compound  space group  expt.  theory  K_0 [GPa]
HfTe3 (hafnium tritelluride)  P2_1/m  bulk modulus = 45.3 GPa (295 K, high-pressure synchrotron powder diffraction)  r2SCAN+rVV10  34
Cr4GeTe8  F-43m  -  r2SCAN+rVV10  41
CuFe3(PO4)4  Pm  -  r2SCAN+U  56
InAu5Ca  I-4m2  -  r2SCAN meta-GGA  106
Hf2Mg2BaO7  I4/mmm  -  r2SCAN meta-GGA  163
Zn4MgSr2Ge3  P-4m2  -  r2SCAN meta-GGA  60
FeB4 (iron tetraboride)  P6_3/mmc  FeB4 (orthorhombic Pnnm): bulk modulus = 252 GPa (300 K, single crystal X-ray diffraction in diamond anvil cell)  r2SCAN meta-GGA  249
CdI2-type rhodium ditelluride  -  -  r2SCAN+rVV10  60
AgCu3  P4/nmm  -  r2SCAN meta-GGA  140
Mg6Se5S  C2/m  -  r2SCAN meta-GGA  68
ScIrGa5  P4/mmm  -  r2SCAN meta-GGA  107
Al8Ga2Pd3  Cmmm  -  r2SCAN meta-GGA  104
La2O3-type uranium sesquinitride  -  -  r2SCAN meta-GGA  201
RhTiAs  Pnma  -  r2SCAN meta-GGA  194
MoSc2CaO6  P1  -  r2SCAN+U  166
GdOHSe  P2_1/m  -  r2SCAN meta-GGA  64